Compound	Space group	System	observed	Theory	Result
YAlO3 perovskite	-	under biaxial strain of -0.5% in the (001) plane	-	HSE	theoretical band gap 7.4 eV
rock-salt YN	#225	under biaxial strain of -0.5% in the (111) plane	unstrained YN (Fm-3m): volume 14.65 Å³/atom (diffraction)	GGA-PBEsol	volume per atom 14 Å³/atom
Hf6NiAs2	#189	-	-	SevenNet-l3i5 (machine-learned potential)	elastic constant C44 48.90 GPa; Poisson's ratio (Hill) 0.365; polycrystalline longitudinal sound velocity 3.716 km s⁻¹; transverse elastic wave velocity in the polycrystal 1.713 km s⁻¹; θ_D from the mean sound velocity 215.7 K
BiTe	#194	-	-	HSE12	theoretical band gap 0.0 eV
Fe3Co4Ni5	#25	-	-	PET-OMat-S (machine-learned potential)	enthalpy of formation -0.1 eV/atom
Ni2Si	#62	uniaxial ε_[010] = +2%, ε_⊥ = 0	-	r²SCAN	density of states N(E) averaged over approximately E_F ± 0.4 eV 0.407 states/eV per atom; strain energy 4.891 meV per atom; stress along the uniaxial loading direction (positive for tension) 7.049 GPa
4H-ZnS	#186	uniaxial ε_[1-100] = -3%, ε_⊥ = 0	-	r²SCAN	strain energy 7.598 meV per atom; stress along the uniaxial loading direction (positive for tension) -4.038 GPa
Sr3Nb2O8	#166	-	-	HSE	enthalpy of formation -3.0 eV/atom